N12 predicts that tetragonal TaBaO3 (#123) has a mean atomic volume of 13.4 Å^3/atom.

DFT-PBEsol predicts that tetragonal Cd4MgTe5 (#119) ((001) plane strained biaxially by -2%) has a mean atomic volume of 33.5 Å^3/atom.

optB88-vdW gives SnGe2SiO8 (P-4) a mean atomic volume of 16.5 Å^3/atom.

SevenNet-l3i5 (machine-learned potential) predicts that tetragonal Nb3Sr2NaO10 (#123) has a mean atomic volume of 15.1 Å^3/atom.

PET-OMat-S+D3(BJ) (machine-learned potential) predicts that Ge2Sn3S4Se6 (P3m1) has a mean atomic volume of 22.9 Å^3/atom.

HSE12s predicts that tetragonal AlIn2La (#123) has a mean atomic volume of 25.4 Å^3/atom.

DFT-PBEsol predicts that zinc-blende SiGe (F-43m) has a mean atomic volume of 21.2 Å^3/atom.

DFT-r2SCAN gives rhombohedral GaGeBi (#166) a mean atomic volume of 29.0 Å^3/atom.

PET-OMat-S (machine-learned potential) gives orthorhombic Ag5Co (#65) (remark: not the ground state) a mean atomic volume of 16.8 Å^3/atom.

TM predicts that tetragonal ruthenium monosilicide (RuSi) (#129) has a mean atomic volume of 13.0 Å^3/atom.

DFT-HSE06 gives tetragonal IrMo (#123) a mean atomic volume of 14.5 Å^3/atom. As measured, IrMo (Pmma) has a volume of 14.64 Å³/atom (diffraction).

DFT-PBEsol predicts that HfS (I41md) (-1% biaxial strain in the (001) plane) has a mean atomic volume of 16.4 Å^3/atom.

SevenNet-l3i5 (machine-learned potential) predicts that trigonal Zn2Pt3Sb (#164) has a mean atomic volume of 16.6 Å^3/atom.

N12 gives trigonal Sn2HfO6 (#162) a mean atomic volume of 11.9 Å^3/atom.

r2SCAN+rVV10 gives rhombohedral GeBi2Te4 (#166) (-3.6% uniaxial strain parallel to [1-100]) a mean atomic volume of 32.1 Å^3/atom. In experiments on unstrained GeBi2Te4 (R-3m), the volume is 29.61 Å³/atom (diffraction).

DFT-r2SCAN gives Zr2Pd (C2/m) a mean atomic volume of 20.0 Å^3/atom. Measurements on Zr2Pd (I4/mmm) find a volume of 19.87 Å³/atom (diffraction).